First-principles data

cubic CdS [F-43m], +2.4% uniaxial strain along [111], other dimensions held / LDA (remark: without LO-TO splitting) / highest-frequency Γ mode without LO–TO splitting: 235 cm^-1; vs experimental value: CdS (F-43m): highest zone-centre phonon = 246 cm⁻¹ (film, 4.1 nm, 100 K, in situ resonant Raman)
cubic CoCu7 intermetallic [Fm-3m] / PET-OMat-S (machine-learned potential) (remark: not the ground state) / bulk modulus: 147 GPa
Ti3C2N [P-3m1], +2.4% uniaxial strain along [1-100] / HSE06 (remark: without LO-TO splitting) / highest-frequency Γ mode without LO–TO splitting: 719 cm^-1
cubic yttrium gallium nitride Y3GaN [Pm-3m] / PBEsol / resistivity ρ at 300 K: 25.1 μΩ cm
orthorhombic In4GaP4Sb [Imm2] / PBEsol (remark: without LO-TO splitting) / highest-frequency Γ mode without LO–TO splitting: 325 cm^-1
tetragonal nickel tantalum oxide NiTaO4 [I-4m2] / PET-OMat-S (machine-learned potential) (remark: doubtful: it relaxed to a cell whose proportions differ from the given one's by over 8%) / bulk modulus: 142 GPa
IrPd3 [I4/mmm] / PET-MAD-S 1.6 (machine-learned potential) / V/N: 14.6 Å^3/atom
1T-VSe2, +2% uniaxial strain along [0001], other dimensions held / HSE06+D3(BJ) / theoretical electronic band gap: 0.00 eV
MgZn3Te4 [P-43m] / evGW0@r2SCAN / theoretical electronic band gap: 2.70 eV; vs experimental value: MgZn3Te4 (alloy, F-43m): band gap = 2.4 eV (UV-vis-NIR transmittance)
trigonal cadmium tin selenide CdSnSe [P3m1] / r2SCAN / density of electronic states g(E) within roughly 0.4 eV on either side of the Fermi level: 0.326 states/eV per atom / highest Γ-point phonon frequency of the simulation cell: 138.8 cm^-1
rhombohedral TaMo6 intermetallic [R-3m], +2% biaxial strain in the (0001) plane / PBEsol / lowest optical phonon frequency at Γ (imaginary shown as negative): 154.8 cm^-1
tetragonal Ti3Pt4 intermetallic [I4/mmm], +0.8% uniaxial strain along [100] / r2SCAN / lowest optical phonon frequency at Γ (imaginary shown as negative): 62.42 cm^-1